## LaYSc2O6 [Cm, monoclinic], +2.25% uniaxial deformation along [100], cell otherwise fixed
HSE06 results
theoretical E_g (direct): 4.904 eV

## LaHfNO2 [Pmma, orthorhombic], P = 6 GPa
PBE results
theoretical E_g (direct): 1.229 eV
measured: LaHfNO2 (Pnma) at ambient pressure: band gap 3.35 eV

## B1 CaS
HSE06 results
theoretical E_g (direct): 4.350 eV
measured: smallest direct gap 5.34 eV (NaCl structure, 2 K, at X)

## 2H-GaAs
GW (G₀W₀@PBE) results
theoretical E_g (direct): 1.180 eV
measured: GaAs (F-43m): band gap 1.42 eV (300 K, bulk)

## ordered Cd0.5Hg0.5S [P3m1, trigonal]
r2SCAN results
theoretical E_g (direct): 0.447 eV

## CuBiO2 [Immm, orthorhombic], under biaxial strain of -1.5% in the (010) plane
HSE06 results
theoretical E_g (direct): 1.697 eV

## Cu2O [Pn-3m], +6.75% shear strain between [001] and [110]
GW (G₀W₀@PBE) results
theoretical E_g (direct): 1.186 eV
measured: unstrained Cu2O (Pn-3m): band gap 2.2 eV (direct)

## Mo4S3Se4Te [Cm], +0.8% uniaxial strain along [010]
LDA results
theoretical E_g (direct): 1.048 eV

## La2ScAlO6 [P4/mmm]
PBEsol results
theoretical E_g (direct): 2.872 eV

## normal spinel Mg2TiO4 [Fd-3m]
PBEsol results
theoretical E_g (direct): 4.420 eV

## ordered Si0.5Ge2.5N4 [Pm, monoclinic], under biaxial strain of +3% in the (001) plane
r2SCAN results
theoretical E_g (direct): 2.624 eV

## In4GaAlP6 [Cm], +3% uniaxial strain along [100]
rVV10 results
theoretical E_g (direct): 0.801 eV

## ordered Mg0.25Cd0.25Zn0.5O [Cm, monoclinic]
HSE06@PBE results
theoretical E_g (direct): 2.465 eV

## ordered Sc0.75Al0.25N [C2/m, monoclinic]
r2SCAN results
theoretical E_g (direct): 0.717 eV

## CaPb2Sn3O9 [P4mm, tetragonal]
HSE06 results
theoretical E_g (direct): 3.586 eV

## SnGeSi8 [R3m], +1.5% biaxial strain in the (0001) plane
LDA results
remark: doubtful: the gap is so narrow that the bands may be crossed or inverted
theoretical E_g (direct): 0.153 eV